DFT results

compound  symmetry  measured  theory  remark  calculated band gap [eV]
silver bismuth tungstate (AgBiW2O8)  I-4, No. 82  -  DFT-HSE06  -  3.88
CaLu2O4  Fd-3m, No. 227  -  DFT-r2SCAN  -  4.24
AlOCl  P42/nmc  -  DD-r2SCANH  -  8.53
SrCa2Br6  Pbcn, No. 60  -  DFT-HSE06  -  5.89
ordered K0.5Li0.5SbO3  P-31m, No. 162  -  an optimally tuned hybrid with spin-orbit coupling  -  6.34
Mg5TeO6(TeO3)2  R3, No. 146  -  r2SCAN+rVV10  -  3.83
AuCl  Cmme  -  DFT-HSE06  -  2.79
polonium dioxide (PoO2)  P-3m1, No. 164  -  DFT-HSE06  -  1.25
calcium carbonate (CaCO3)  R32, No. 155  -  DFT-HSE06  -  7.04
Li2Ca2La2Te5  Imm2  -  DFT-PBE  -  0.00
Ca4Se3Cl2  C2/m, No. 12  -  r2SCAN+rVV10  -  3.07
RaB3O5Cl  P-421m  -  DFT-r2SCAN  -  4.29
HfTi3  Pm-3m  -  DFT-PBE  -  0.00
NaErO2  R-3m, No. 166  -  DFT-r2SCAN  4f levels left out  5.07
C15 CaIr2  Fd-3m  band gap 0 eV (a metal, no gap)  DFT-PBE  -  0.00
Cs2AgGaC6  Amm2, No. 38  -  GW (G₀W₀@r2SCAN)  -  5.16
Tl2NbVO6  Imm2, No. 44  -  DFT-HSE06  -  0.88
Li2BeO2  Iba2  -  DFT-HSE06  -  7.89
LiSrSb  Pnma, No. 62  -  DFT-HSE06  -  1.17
Cs2RbI3  P4/mmm  -  HSEsol  -  4.68
TlOF  Pnma  -  DFT-r2SCAN  -  0.20
Li4NbSe2Cl3  R3m, No. 160  -  HSE06+D3  -  1.83
BaAl2SiTe6  P1, No. 1  -  DFT-HSE06  -  2.32
anatase (titania)  -  band gap 3.2 eV (anatase, bulk)  DFT-HSE06  -  3.64